K₂GeH₆ in P3̄m1, trigonal
functional: HSE06 hybrid DFT
calculated smallest direct gap: 1.934 eV

Au₂Cu₃ in R3̄m, rhombohedral
functional: MACE-MPA-0 (machine-learned potential)
elastic constant C44: 27.93 GPa
Poisson's ratio (Hill average): 0.356
longitudinal speed of sound in a polycrystal: 3.636 km/s
transverse speed of sound in a polycrystal: 1.720 km/s
elastic Debye temperature: 231.4 K

LiSrZrAu in F4̄3m, cubic
functional: r2SCAN meta-GGA
calculated band gap: 0.00 eV

CsK₃AuCl₃ in Pm3̄m, cubic, -3% (111) biaxial strain
functional: DFT (PBEsol)
volume: 34.3 Å³ per atom

SnGe₂SeTeS in Cm, monoclinic
functional: optB86b-vdW
calculated band gap: 0.00 eV

PbBi2SnO6 in R3
functional: r2SCAN meta-GGA
lowest optical phonon at the zone centre (negative if imaginary): 69.99 cm⁻¹
mean electronic relative permittivity: 5.993
long-wavelength refractive index (mean over directions): 2.448
birefringence (extraordinary less ordinary index): -0.080

Ba2Rh2Si3Ge3 in C2
functional: r2SCAN meta-GGA
volume: 20.3 Å³ per atom

Hf4PtRh in P4/mmm
functional: PET-MAD-S 1.6 (machine-learned potential)
remark: without LO-TO splitting
top optical phonon: 168 cm⁻¹

Y₂NBi in P4/nmm, tetragonal, +1% (110) biaxial strain
functional: r2SCAN meta-GGA
lowest optical phonon at the zone centre (negative if imaginary): 49.41 cm⁻¹

ordered In₀.₂₅Ga₀.₇₅P₀.₂₅Sb₀.₇₅ in P3m1, trigonal
functional: DFT (PBEsol)
energy of formation: -0.08 eV per atom

CuGa₃Sb₂Se₂ in P4̄m2, tetragonal, in the CuGa₃As₂Se₂ lattice
functional: r2SCAN+D4
calculated band gap: 0.21 eV

ordered Mg₀.₅Zn₀.₅O in P3̄m1, trigonal, 10 GPa
functional: DFT (PBEsol)
remark: without LO-TO splitting
top optical phonon: 685 cm⁻¹

Ca4SbCl5 in Immm
functional: DFT (PBEsol)
volume: 27.2 Å³ per atom

ordered MgInBr₂.₅Cl₀.₅ in I4/mmm, tetragonal
functional: DFT (PBEsol)
mean electronic relative permittivity: 4.644
long-wavelength refractive index (mean over directions): 2.155
birefringence (extraordinary less ordinary index): 0.017

CuAl₄ in R3̄m, rhombohedral, in the AgAl₄ lattice
functional: r2SCAN+SOC
density of states within about 0.2 eV of the Fermi level: 0.383 states/eV per atom

BSi₂Sb in I4̄2d, tetragonal
functional: r2SCAN meta-GGA
volume: 18.5 Å³ per atom

HfZr₂GeO₈ in Cmm2, orthorhombic, in the HfTi₂GeO₈ lattice
functional: DFT (PBEsol)
calculated smallest direct gap: 2.805 eV

beta-copper(I) tetraiodomercurate(II), uniaxial strain ε = +1.5% along [001]
functional: HSE06 hybrid DFT
calculated smallest direct gap: 1.918 eV
energy relative to the unstrained cell: 0.363 meV/atom
uniaxial stress, positive in tension: 0.223 GPa
observed: Cu2HgI4 (I-42m): band gap 1.96 eV (film, optical measurement)

TiGeO₄ in I4̄m2, tetragonal, -3.6% (110) biaxial strain, out-of-plane dimension fixed
functional: r2SCAN+D3(BJ)
calculated band gap: 2.82 eV

AgIn₂PS₂ in I4̄m2, tetragonal
functional: DFT-LDA
lowest optical phonon at the zone centre (negative if imaginary): 37.96 cm⁻¹

MgLa₂TiO₆ in R3̄, rhombohedral
functional: SOGGA
lowest optical phonon at the zone centre (negative if imaginary): -48.68 cm⁻¹

Ag₇In in Fm3̄m, cubic
functional: DFT (PBEsol)
density of states within about 0.2 eV of the Fermi level: 0.206 states/eV per atom

ferroelectric LiNbO3 in R3c
functional: r2SCAN meta-GGA
lattice constant a: 5.138 Å
lattice constant c: 13.88 Å
density: 4.641 g/cm³
mean distance to the nearest neighbour: 1.913 Å
shortest distance from O to its first shell of neighbours: 1.878 Å
longest distance from O to its first shell of neighbours: 2.239 Å
observed: a = 5.152, c = 13.834 Å (powder XRD), density 4.7 g/cm³ (point group 3m, single crystal)

BaLa₂Co in R3m, rhombohedral
functional: HSE12s
volume: 37.9 Å³ per atom

LaLuCN₂O₂ in P3m1, trigonal
functional: r2SCAN meta-GGA
calculated smallest direct gap: 4.277 eV

HfCuGe in P6₃/mmc, hexagonal
functional: PET-OMat-S (machine-learned potential)
energy of formation: -0.44 eV per atom

ordered LiBa₀.₅Ca₀.₅As in P3̄m1, trigonal
functional: RS-DDH
calculated band gap: 1.31 eV

K2TlAsCl6 in R3, +0.8% biaxial strain in the (11-20) plane
functional: DFT (PBEsol)
remark: without LO-TO splitting
top optical phonon: 254 cm⁻¹

BeZn4S5 in I-4m2, -1.2% biaxial strain in the (001) plane
functional: r2SCAN meta-GGA
remark: without LO-TO splitting
top optical phonon: 575 cm⁻¹

ordered ZnSi₀.₅Ge₀.₅Se₃ in R3, rhombohedral
functional: HSE06+D3(BJ)
lowest optical phonon at the zone centre (negative if imaginary): 43.40 cm⁻¹

tetragonal BaTiO3 in P4mm
functional: DFT-LDA
mean electronic relative permittivity: 6.066
long-wavelength refractive index (mean over directions): 2.463
birefringence (extraordinary less ordinary index): -0.185
observed: electronic permittivity 5.4, refractive index 2.4 (average), size of the birefringence 0.055 (tetragonal, single crystal, at 589 nm, 298 K)

Bi2SSe2 in Pnnm
functional: DFT (PBEsol)
energy of formation: -0.32 eV per atom